{"compound": "Nb3HfO8", "space_group": "C222", "method": "GGA-PBE", "remark": "doubtful", "density of states within about 0.4 eV of the Fermi level [states/eV per atom]": 0.390}
{"compound": "InAlO3", "space_group": "Cm", "system": "-2.25% uniaxial strain along [001]", "method": "SevenNet-l3i5 (machine-learned potential)", "volume [Å³ per atom]": 11.7}
{"compound": "tetragonal NbO6Pb2Zr", "space_group": "P4/mmm", "system": "-4.5% biaxial strain in the (001) plane", "method": "PET-MAD-S 1.6 (machine-learned potential)", "volume [Å³ per atom]": 13.0}
{"compound": "cubic F8Mg3Pb", "space_group": "Pm-3m", "method": "BLYP", "volume [Å³ per atom]": 12.6}
{"compound": "orthorhombic O4SiSn", "space_group": "Cmmm", "method": "HSE06 hybrid DFT", "calculated band gap [eV]": 3.69}
{"compound": "monoclinic Cu7O4Tl", "space_group": "C2/m", "method": "GGA-PBEsol", "mean electron effective mass [electron masses]": 0.16}
{"compound": "cubic CdCl8Li6", "space_group": "Fm-3m", "method": "GGA-PBEsol", "remark": "doubtful: it includes the strain energy of another functional's geometry", "formation energy [eV per atom]": -1.71}
{"compound": "SrRuO3", "space_group": "Pnma", "system": "-2.4% biaxial strain in the (100) plane", "method": "GGA-PBEsol", "volume [Å³ per atom]": 11.7, "observed": "unstrained SrRuO3 (Pnma): volume 12.08 Å³/atom (diffraction)"}
{"compound": "monoclinic AlO6Rb6Tl", "space_group": "Cm", "method": "GGA-PBE", "density [g/cm³]": 4.482, "mean distance to the nearest neighbour [Å]": 2.309, "lattice constant a [Å]": 7.465, "lattice constant b [Å]": 11.90, "lattice constant c [Å]": 7.145, "β of the conventional cell [°]": 101.3}
{"compound": "Ba3HfTi2O9", "space_group": "Amm2", "method": "GGA-PBE", "longest distance from Hf to its first shell of neighbours [Å]": 2.165}
{"compound": "SnSi2O6", "space_group": "C222", "system": "on the lattice of GeSi2O6", "method": "mBJ", "remark": "doubtful", "hole mass (harmonic mean over directions) [m_e]": 2.748}
{"compound": "monoclinic O10Ta3V", "space_group": "Pm", "system": "at 6 GPa", "method": "DFT-LDA", "lattice constant a [Å]": 6.373, "lattice constant b [Å]": 3.649, "lattice constant c [Å]": 7.461, "density [g/cm³]": 7.305, "mean distance to the nearest neighbour [Å]": 1.853, "shortest distance from V to its first shell of neighbours [Å]": 1.667}
{"compound": "orthorhombic Al2N4ScY", "space_group": "Pmm2", "system": "-0.75% biaxial strain in the (100) plane", "method": "GGA-PBE", "hole mass (harmonic mean over directions) [m_e]": 0.426, "energy relative to the unstrained cell [meV/atom]": 1.882, "mean in-plane stress, positive in tension [GPa]": -3.548}
{"compound": "HfZr2O6", "space_group": "Immm", "method": "GGA-PBEsol", "lattice constant a [Å]": 3.572, "lattice constant b [Å]": 5.052, "lattice constant c [Å]": 10.71, "density [g/cm³]": 7.848, "mean distance to the nearest neighbour [Å]": 2.180}
{"compound": "MgCd2ZnO4", "space_group": "Pm", "system": "+0.8% biaxial strain in the (100) plane", "method": "MACE-MPA-0 (machine-learned potential)", "volume [Å³ per atom]": 14.4}
{"compound": "B1 zirconium nitride", "method": "r2SCAN+rVV10", "remark": "doubtful: it includes the strain energy of another functional's geometry", "energy relative to the P63/mmc structure [meV/atom]": -43.36}
{"compound": "tetragonal indium antimonide", "space_group": "P4/nmm", "method": "PBE+D3(BJ)", "Drude plasma energy (mean over directions) [eV]": 4.010, "Drude plasma energy (in the basal plane) [eV]": 4.355, "resistivity times mean free path, ρλ (in the basal plane) [10⁻¹⁶ Ω m²]": 22.88}
{"compound": "monoclinic InN6Sc5", "space_group": "P2/m", "method": "GGA-PBEsol", "formation energy [eV per atom]": -1.71}
{"compound": "Na3CuO2", "space_group": "Ibam", "system": "-0.8% biaxial strain in the (001) plane", "method": "GGA-PBEsol", "volume [Å³ per atom]": 13.5}
{"compound": "HfTi2N3", "space_group": "I4/mmm", "method": "PET-OMat-S (machine-learned potential)", "formation energy [eV per atom]": -1.78}
{"compound": "rock-salt SnP", "space_group": "Fm-3m", "system": "+3% uniaxial strain along [001]", "method": "GGA-PBEsol", "volume [Å³ per atom]": 21.4}
{"compound": "rhombohedral GaN2Sc", "space_group": "R-3m", "system": "on the lattice of ScInN2", "method": "DFT-LDA", "remark": "without LO-TO splitting", "highest zone-center phonon frequency [cm⁻¹]": 541}
{"compound": "tetragonal Ge2SiSn", "space_group": "P-4m2", "system": "-2% uniaxial strain along [100]", "method": "PET-MAD-S 1.6 (machine-learned potential)", "volume [Å³ per atom]": 24.6}
{"compound": "trigonal Ge2Sc2Se5", "space_group": "P-3m1", "method": "PBE+D2", "remark": "doubtful: it includes the strain energy of another functional's geometry", "formation energy [eV per atom]": -0.98}
{"compound": "rhombohedral CdSe2Sn", "space_group": "R-3m", "method": "MACE-MPA-0 (machine-learned potential)", "formation energy [eV per atom]": -0.46}
{"compound": "orthorhombic La2PtSi6", "space_group": "Amm2", "system": "-2.4% biaxial strain in the (001) plane, other dimensions held", "method": "GGA-PBE", "density of states within about 0.2 eV of the Fermi level [states/eV per atom]": 0.340}
{"compound": "Sn2Ge2STe3", "space_group": "Cm", "method": "DFT-LDA", "remark": "doubtful: it includes the strain energy of another functional's geometry", "formation energy [eV per atom]": -0.18}
{"compound": "L10 FePd", "space_group": "P4/mmm", "system": "at 7.5 GPa", "method": "GGA-PBEsol", "lowest optical phonon at the zone centre (negative if imaginary) [cm⁻¹]": 188.1}
{"compound": "HfS4Sn", "system": "isolated sheet, on the lattice of HfSnSe4", "method": "optB88-vdW", "calculated smallest direct gap [eV]": 0.724}
{"compound": "orthorhombic O4TaTi", "space_group": "Cmmm", "system": "at 7.5 GPa", "method": "LDA+U", "density of states within about 0.2 eV of the Fermi level [states/eV per atom]": 0.454, "spin polarisation near the Fermi level [%]": 48.78, "largest spin moment on one atom [μB]": 0.370}
{"compound": "rock-salt GeC", "space_group": "Fm-3m", "method": "r2SCAN+D3(BJ)", "density [g/cm³]": 6.928, "mean distance to the nearest neighbour [Å]": 2.165, "lattice constant a [Å]": 4.329, "shortest distance from Ge to another atom [Å]": 2.165}
{"compound": "titanium diselenide", "system": "isolated sheet, +1% biaxial strain in its plane", "method": "GGA-PBE", "mean distance to the nearest neighbour [Å]": 2.572, "height between the outermost atoms [Å]": 3.073, "shortest distance from Ti to its first shell of neighbours [Å]": 2.572, "longest distance from Ti to its first shell of neighbours [Å]": 2.572}